DFT results

- B2 PtAl in Pm-3m: DFT-PBEsol atomic volume 14 Å³ per atom
- chalcopyrite copper indium diselenide in I-42d, +1.6% biaxial strain in the (100) plane: DFT-PBEsol atomic volume 24 Å³ per atom; vs observed: unstrained CuInSe2 (I-42d): volume 24.24 Å³/atom (diffraction)
- Sr2SnTiO6 in P4/mmm: DFT-PBE atomic volume 13 Å³ per atom
- wurtzite aluminum nitride in P6_3mc, -1.5% biaxial strain in the (11-20) plane: MEAM (force field) atomic volume 10 Å³ per atom; vs observed: unstrained AlN (P63mc): volume 10.43 Å³/atom (diffraction)
- Zr3SiO8 in P2/m, at 10 GPa: PET-MAD-S 1.6 (machine-learned potential) atomic volume 11 Å³ per atom
- HfV2TiSi4 in R3m: DFT-PBEsol atomic volume 15 Å³ per atom
- SnO2 (stannic oxide) in P6_222: PET-OMAD-S (machine-learned potential) atomic volume 23 Å³ per atom; vs observed: SnO2 (P42/mnm): volume 11.91 Å³/atom (diffraction)
- anatase TiO2 in I41/amd: DFT-PBEsol atomic volume 11 Å³ per atom; vs observed: volume 11.36 Å³/atom (diffraction)